Simulation summary

Formula & Symmetry & Case & lab value & Method & Remark & Result \\
\hline
TlMn$_2$Se$_4$ (thallium manganese selenide) & P2/m, no. 10 & - & - & r²SCAN & - & free path beyond which half of the heat is carried at 300 K by the Boltzmann equation in r2SCAN 3.8 nm; share of the heat-carrying phonons' scattering that is by four-phonon collisions at 300 K by the Boltzmann equation in r2SCAN 21.1 % \\
HfNi$_2$B$_2$ (hafnium nickel boride) & C2/c, no. 15 & - & - & r²SCAN & - & width of the hyperbolic range of photon energy 0.00 eV; chroma C* 5; lightness L* 79; redness a* 1; yellowness b* 5; least plasma energy over polarisations 2.61 eV \\
HfNb$_2$C$_3$ (hafnium niobium carbide) & P$\bar{3}$m1, no. 164 & - & - & Ziman's formula (on r2SCAN's electron-phonon coupling, with PBEsol's spin-orbit correction) & - & rise of the phonon-limited resistivity with temperature at 300 K in r2SCAN, with any correction for spin-orbit coupling 0.421 % per K \\
ErAsSe & Pnma & - & - & r2SCAN+rVV10 & - & free path beyond which half of the heat is carried at 300 K by the Boltzmann equation in r2SCAN 19.3 nm; share of the heat-carrying phonons' scattering that is by four-phonon collisions at 300 K by the Boltzmann equation in r2SCAN 8.5 %; rise in the lattice thermal conductivity in r2SCAN with dispersion forces at 300 K with one isotope of each element 2.4 % \\
TaTe$_5$ (tantalum telluride) & Cmcm, no. 63 & - & - & r²SCAN & - & width of the hyperbolic range of photon energy 0.00 eV; chroma C* 7; lightness L* 76; redness a* 0.00; yellowness b* 7; least plasma energy over polarisations 0.94 eV \\
C15 SrPt$_2$ & - & - & - & r²SCAN & - & bulk modulus 131 GPa \\
WMn$_2$B$_4$ (tungsten manganese boride) & Immm, no. 71 & - & - & PBEsol & - & mean spin polarisation of a current that phonons alone scatter 38 %; largest spin polarisation along any direction of a current that phonons alone scatter 54 %; size of the mean spin polarisation of a current that phonons alone scatter 38 %; phonon-limited resistivity at 300 K along the best direction 10.15 μΩ cm \\
Cu$_2$HgGeSe$_2$S$_2$ & C2, no. 5 & - & - & r²SCAN & - & formation energy -0.34 eV/atom \\
Sc2Fe3Si & P63/mmc & - & - & r²SCAN & - & net magnetic moment 0.00 μB/atom \\
Tb$_2$PdO$_4$ (terbium palladium oxide) & Cmce, no. 64 & - & - & HSE06 & 4f levels left out & computed band gap 1.87 eV \\
KPbPS$_4$(410) surface & Pnma, no. 62 & - & - & r2SCAN+rVV10 & - & surface energy 0.30 J/m2 \\
Cu2MgSiSe4 & I-42m & - & - & phonons at Γ and the response to a field (r2SCAN) & - & static permittivity, as AMSET was given it 9.3; polar phonon's effective energy 36 meV \\
BiTa$_3$O$_9$ (bismuth tantalum oxide) & P2$_1$/m, no. 11 & - & - & HSE06 & - & computed least direct gap 4.31 eV \\
La-Cu compound La$_3$Cu$_2$ & C2/m, no. 12 & - & - & r²SCAN & the magnetic order is undecided & largest atomic moment 0.15 μB; magnetisation 0.00 T; size of the spin polarisation at Fermi level 0.00 %; lead of parallel spins over the best other order 3 meV per magnetic atom \\
HgAu2SiTeSe3 & Cm & - & - & r2SCAN+rVV10 & - & net magnetic moment 0.00 μB/atom \\
CsCuZrS$_3$ (cesium copper zirconium sulfide) & Cmcm, no. 63 & - & band gap 1.42 eV (diffuse reflectance) & HSE06 & - & computed least direct gap 1.56 eV; computed band gap with spin-orbit coupling 1.56 eV; density 4.39 g/cm³; energy above competing phases -71 meV/atom \\
MgCoF$_6$ (magnesium cobalt fluoride) & R$\bar{3}$, no. 148 & start: HSE06 & - & spin-polarised G0W0@HSE06 (with r2SCAN+U's spin-orbit coupling added) & - & band gap by G0W0 from HSE06 with spin-orbit coupling 4.86 eV; splitting of the conduction edge between the spins by G0W0 from HSE06 with spin-orbit coupling 0.00 eV; margin from the conduction edge up to the lowest empty d level by G0W0 from HSE06 with spin-orbit coupling 0.00 eV \\
Ag$_5$Te$_4$ (silver telluride) & I4/m, no. 87 & (110) surface & - & r2SCAN+rVV10 & - & work function 5.05 eV \\
ZrV$_3$O$_9$ (zirconium vanadium oxide) & Cc, no. 9 & - & - & r2SCAN+U & - & volume 17.0 Å³/atom \\
RuSb$_4$ (ruthenium antimonide) & C2/m, no. 12 & - & - & HSE06 & - & computed band gap 0.00 eV \\
ordered Mg$_{0.25}$Hg$_{0.75}$S & I$\bar{4}$2m, no. 121 & temperature: 900, bands: hse06, carriers: electrons, doping: 19 & - & AMSET without the carriers' screening of phonons (r2SCAN's bands fitted to HSE06's, with spin-orbit coupling) & - & Seebeck coefficient with 10¹⁹ electrons per cm³ at 900 K by AMSET -209 μV/K; peak power factor with electrons at 900 K by AMSET 3.1 μW/(cm K²); peak power factor with electrons at 900 K by AMSET along the best axis 3.2 μW/(cm K²); ratio of the best axis's peak power factor with electrons at 900 K by AMSET to the worst axis's at that doping 1.0; peak figure of merit with electrons at 900 K for an assumed lattice 0.23 \\
BiScTe$_3$ (bismuth scandium telluride) & R3m, no. 160 & - & - & HSE06 & - & volume 33.0 Å³/atom \\
PNF$_2$ & Cmc2$_1$, no. 36 & - & - & BSE on r2SCAN & - & linear dichroism of the P K edge 1.43 Mb; depth of the P K edge's first peak under the conduction band by the Bethe-Salpeter equation 3.9 eV \\
Na$_2$ZnSe$_2$ (sodium zinc selenide) & Ibam, no. 72 & temperature: 300, mass of: Na, mass: 39.1 & - & Boltzmann equation in r2SCAN+rVV10, with Na's mass set to 39.1 & - & share of the lattice thermal conductivity that is tunnelling between modes at 300 K by the Boltzmann equation in r2SCAN, with one element's mass changed 15.68 %; share of the heat-carrying phonons' scattering that is by four-phonon collisions at 300 K by the Boltzmann equation in r2SCAN, with one element's mass changed 15.7 %; free path beyond which half of the heat is carried at 300 K by the Boltzmann equation in r2SCAN, with one element's mass changed 13.4 nm; lattice thermal conductivity along a at 300 K by the Boltzmann equation in r2SCAN, with one element's mass changed 1.36 W/(m K); lattice thermal conductivity along b at 300 K by the Boltzmann equation in r2SCAN, with one element's mass changed 0.93 W/(m K); lattice thermal conductivity along c at 300 K by the Boltzmann equation in r2SCAN, with one element's mass changed 1.15 W/(m K) \\
AgAl8 & P-3m1 & - & - & r²SCAN & - & bulk modulus 96 GPa \\
Ti$_3$GeO$_8$ & C222, no. 21 & - & - & r²SCAN & - & mean electron effective mass 1.05 m_e \\
ordered In$_{0.5}$Ga$_{0.5}$O(110) surface & Ima2, no. 46 & - & - & r²SCAN & perhaps lowered by a distortion & surface energy 0.52 J/m2 \\
double perovskite Sr$_2$GdRuO$_6$(111) surface & - & - & - & r²SCAN & - & surface energy 1.18 J/m2 \\
Zn$_2$InPN$_4$ & Pmn2$_1$, no. 31 & - & - & DD-r2SCANH with spin-orbit coupling & - & computed band gap 3.26 eV \\
SrCd$_2$O$_3$ (strontium cadmium oxide) & Cmcm, no. 63 & temperature: 300, mass of: Sr, mass: 40.1 & - & Boltzmann equation in r2SCAN, with Sr's mass set to 40.1 & - & mean lattice thermal conductivity at 300 K by the Boltzmann equation in r2SCAN, with one element's mass changed 4.91 W/(m K); lattice thermal conductivity in its best direction at 300 K by the Boltzmann equation in r2SCAN, with one element's mass changed 8.14 W/(m K); lattice thermal conductivity in its worst direction at 300 K by the Boltzmann equation in r2SCAN, with one element's mass changed 3.17 W/(m K); ratio of the best direction's lattice thermal conductivity to the worst's at 300 K by the Boltzmann equation in r2SCAN, with one element's mass changed 2.57; mean lattice thermal conductivity with one isotope of each element at 300 K by the Boltzmann equation in r2SCAN, with one element's mass changed 4.94 W/(m K); mean width of the phonons, as a share of their frequency, at 300 K by the Boltzmann equation in r2SCAN, with one element's mass changed 6.14 % \\
AlSiSe$_3$(0001) surface & R$\bar{3}$, no. 148 & - & - & r²SCAN & - & ionization energy 6.16 eV \\
ZnBe$_3$Se$_4$ (zinc beryllium selenide) & I$\bar{4}$2m, no. 121 & - & - & r²SCAN & - & formation energy -0.90 eV/atom \\